crystal  space group  case  functional  remark  result  experiment
CoNiSi2  P4/mmm  -3.6% biaxial strain in the (100) plane, other dimensions held  PET-OMat-S (machine-learned potential)  -  minimum optical phonon frequency ω$_{min}$ at the Γ point (imaginary modes negative) 145.7 1/cm  -
ZnHfO$_{3}$  Cm  -  DFT (PBE)  -  electron effective mass m* 0.38 m_e  -
CsMnP  P4/nmm  spin-paired calculation  DFT (PBEsol)  -  cell parameter a 3.891 Å; unit-cell parameter c 11.88 Å; theoretical density 4.040 g/cm3; mean nearest-neighbor separation 2.632 Å  CsMnP (P4/nmm): a = 4.304 Å (295 K, neutron powder diffraction)
CaMnSnO4  Imma  -  DFT (PBE)  doubtful  density of states within about 0.4 eV of the Fermi energy 0.086 states/eV per atom; spin polarization around the Fermi energy 60.06 %  -
Cd$_{3}$Mg$_{4}$O$_{7}$  Imm2  +1% strain along the [010] axis, no transverse cell relaxation  DFT (PBEsol)  -  electron effective mass m* 0.24 m_e  -
WMoO$_{6}$  -  two-dimensional (2D) nanosheet, biaxial strain ε$_{∥}$ = +1.5%  DFT (PBE)  doubtful  E$_{vac}$ − E$_{VBM}$ 8.83 eV  -
CrGaO3  R32  +0.75% biaxial strain in the (0001) plane  PET-OMat-S (machine-learned potential)  -  ΔE vs. the undeformed cell 1.301 meV per atom; avg. in-plane stress (+ = tension) 2.741 GPa  -
GaBP$_{2}$  R3m  +1.6% biaxial strain parallel to (0001)  HSE06@PBE  -  computed E$_{g}$ (direct) 1.822 eV  -
LaIr$_{5}$  P6/mmm  -  DFT (r2SCAN)  -  density of states within about 0.2 eV of the Fermi energy 1.228 states/eV per atom  -
Ti7NiSi8  Cm  -4.5% biaxial strain in the (001) plane, other dimensions held  DFT (PBE)  -  mean nearest-neighbor separation 2.378 Å; shortest Si–neighbor distance in the first coordination shell 2.305 Å; largest Si–ligand distance in the first coordination shell 2.850 Å  -
Al$_{6}$PAs$_{5}$  Pm  -  PET-OMat-S (machine-learned potential)  -  θ$_{D}$ from the mean sound velocity 400.2 K  -
Ti$_{2}$V$_{4}$TaNbSi$_{8}$  Amm2  -2.4% strain along the [100] axis, no transverse cell relaxation  SevenNet-l3i5 (machine-learned potential)  doubtful: it relaxed to a cell whose proportions differ from the given one's by over 8%  ΔE vs. the undeformed cell 9.192 meV per atom; uniaxial stress (tension positive) -8.807 GPa  -
SnGeO4  I41/a  -  PET-MAD-S 1.6 (machine-learned potential)  -  elastic modulus C$_{44}$ 33.91 GPa  -
beryllium sulphate  I-4  -  HSE06@PBE  -  computed E$_{g}$ (direct) 9.237 eV  -
Ge$_{3}$Si  P-4m2  -  vdW-DF-cx  -  volume per atom 22.1 Å3/atom  -
Cu$_{4}$PdNiSn$_{2}$  Pmm2  -2% biaxial strain parallel to (001)  DFT (PBE)  -  density of states within about 0.2 eV of the Fermi energy 0.379 states/eV per atom  -
NaLiAg2Se2  P4mm  -  DFT (PBEsol)  without LO-TO splitting  highest optical phonon frequency at Γ 207 1/cm  -
manganese iodide  -  two-dimensional (2D) nanosheet, uniaxial Δa/a$_{0}$ = -2%, with a the shortest lattice vector  DFT (PBEsol)  -  cell parameter a 3.963 Å; b 7.081 Å; mean nearest-neighbor separation 2.830 Å; vertical distance between the top and bottom atoms 3.282 Å; shortest I–neighbor distance in the first coordination shell 2.830 Å; largest I–ligand distance in the first coordination shell 2.876 Å  -
MoGeSi  I4mm  +1.5% biaxial strain parallel to (001)  DFT (PBEsol)  -  volume per atom 14.4 Å3/atom  -
BaFe$_{2}$P$_{2}$Br$_{2}$  C2/m  -  MACE-MPA-0 (machine-learned potential)  -  ΔH$_{f}$ -0.52 eV atom⁻¹  -
MnP-type nickel germanide  -  uniaxially strained by +0.8% along [100]  DFT (PBE)  -  volume per atom 13.8 Å3/atom  unstrained NiGe (Pnma): volume = 13.40 Å³/atom (diffraction)
cubic LaAlO3  Pm-3m  +2% biaxial strain in the (111) plane  DFT (PBEsol)  -  computed E$_{g}$ (direct) 3.354 eV  unstrained LaAlO3 (perovskite, R-3c): band gap = 5.6 eV
antifluorite magnesium silicide  -  -  DFT (r2SCAN)  -  computed energy gap 0.45 eV  band gap = 0.77 eV (antifluorite, 0 K)
BiIn2GaO6  R3  -  SevenNet-l3i5 (machine-learned potential)  -  elastic modulus C$_{44}$ 49.37 GPa; Poisson's ratio (Hill) 0.344; polycrystalline longitudinal sound velocity 5.311 km s⁻¹; aggregate shear-wave velocity V$_{S}$ 2.587 km s⁻¹; θ$_{D}$ from the mean sound velocity 365.1 K  -
alpha-iron  -  -  DFT (PBEsol)  -  net spin moment 2.11 μ_B/atom  saturation moment per atom = 2.22 μB (from saturation magnetisation)
In$_{6}$PAs$_{4}$Sb  P3m1  uniaxially strained by -1.2% along [0001]  GFN1-xTB (tight binding)  -  volume per atom 28.7 Å3/atom  -
Na$_{3}$CuVO$_{4}$  Cmcm  -  PBE+U  -  maximum spin magnetic moment on a single atom 0.480 μB  -
SiGe  R-3m  -1% biaxial strain in the (11-20) plane  GFN1-xTB (tight binding)  -  minimum optical phonon frequency ω$_{min}$ at the Γ point (imaginary modes negative) 62.27 1/cm  -
Cd$_{2}$SSe  Pm  -1.5% strain along the [100] axis, no transverse cell relaxation  DFT (PBEsol)  -  mean nearest-neighbor separation 2.541 Å; shortest Cd–neighbor distance in the first coordination shell 2.509 Å; largest Cd–ligand distance in the first coordination shell 2.628 Å  -
Sc$_{2}$InBi$_{3}$  P-6m2  -  DFT (PBE)  -  ΔH$_{f}$ -0.32 eV atom⁻¹  -
Ti2SnO6  C222  on the lattice of SnGe2O6  DFT (PBEsol)  -  minimum optical phonon frequency ω$_{min}$ at the Γ point (imaginary modes negative) -152.8 1/cm  -
zirconium diselenide  P2$_{1}$/c  -  LDA (VWN)  -  computed energy gap 0.27 eV  ZrSe2 (1T, P-3m1): band gap = 1.2 eV